First-principles data

DFT (PBEsol) gives PbMoF6 (I4/m) an enthalpy of formation of -2.38 eV per atom. DFT (PBEsol) predicts that Al4PAsBiSb (Pm, monoclinic) has an enthalpy of formation of -0.17 eV per atom. DFT (PBEsol) gives magnesium fluorotitanate (P-31c, trigonal) an enthalpy of formation of -3.45 eV per atom. PET-OMAD-S (machine-learned potential) gives GaAlSe2Te (R3m, rhombohedral) (remark: doubtful: it includes the strain energy of another functional's geometry) an enthalpy of formation of -0.52 eV per atom. BEEF-vdW gives Al4CuNi (C2/m, monoclinic) an enthalpy of formation of -0.21 eV per atom. rSCAN predicts that SnCu2Cs2Te4 (C222, orthorhombic) (remark: doubtful: it includes the strain energy of another functional's geometry) has an enthalpy of formation of -0.55 eV per atom. vdW-DF-cx predicts that Zr6NO (R-3, rhombohedral) (remark: doubtful: it includes the strain energy of another functional's geometry) has an enthalpy of formation of -1.35 eV per atom. SevenNet-l3i5 (machine-learned potential) predicts that ordered Cs0.5K0.5O (C2/c, monoclinic) has an enthalpy of formation of -1.02 eV per atom. PET-OMat-S (machine-learned potential) gives Mn7Nb6 (R-3m, rhombohedral) an enthalpy of formation of -0.13 eV per atom. rVV10 gives SnWMo2S8 (Amm2, orthorhombic) an enthalpy of formation of -0.57 eV per atom. LAK predicts that ordered IrAsTe0.75Se0.25 (R3, rhombohedral) (remark: doubtful: it includes the strain energy of another functional's geometry) has an enthalpy of formation of -0.45 eV per atom. HSE06 hybrid DFT predicts that Pt2TeSe (P4/mmm) (remark: doubtful: it includes the strain energy of another functional's geometry) has an enthalpy of formation of -0.16 eV per atom. In the lab, LuPO4 (I41/amd) shows a formation enthalpy of -1956 kJ/mol (powder, 298.15 K, oxide-melt solution calorimetry). r2SCAN meta-GGA predicts that zircon-type lutetium(III) phosphate (I41/amd, tetragonal) has an enthalpy of formation of -3.31 eV per atom. DFT-LDA predicts that RhSr2PbO5 (Immm, orthorhombic) has an enthalpy of formation of -2.14 eV per atom. r2SCAN-L gives Bi2In4Se9 (P-1, triclinic) (remark: doubtful: it includes the strain energy of another functional's geometry) an enthalpy of formation of -0.55 eV per atom. r2SCAN-L gives AlLaSi2 (P-3m1, trigonal) (remark: doubtful: it includes the strain energy of another functional's geometry) an enthalpy of formation of -0.53 eV per atom. DFT (PBEsol) gives Sc2Pb3O6 (I4/mmm, tetragonal) an enthalpy of formation of -2.11 eV per atom. DFT (PBEsol) gives Cd4SnTe5 (Imm2) an enthalpy of formation of -0.27 eV per atom. DFT (PBEsol) gives HgBe2Se3 (Cc, monoclinic) an enthalpy of formation of -0.56 eV per atom. SOGGA predicts that Fe2GaC (P-6m2) (remark: doubtful: it includes the strain energy of another functional's geometry) has an enthalpy of formation of -0.13 eV per atom. HSE06 hybrid DFT gives TiNbSb (P4/nmm) an enthalpy of formation of -0.41 eV per atom. MS-B86bl predicts that Sc5Pt4Sn (P4/mmm) has an enthalpy of formation of -1.11 eV per atom. MS2 gives SnPb4Se3Te2 (I4mm, tetragonal) (remark: doubtful: it includes the strain energy of another functional's geometry) an enthalpy of formation of -0.42 eV per atom. r2SCAN+D3(BJ) gives C20H18 (C2, monoclinic) an enthalpy of formation of -0.05 eV per atom.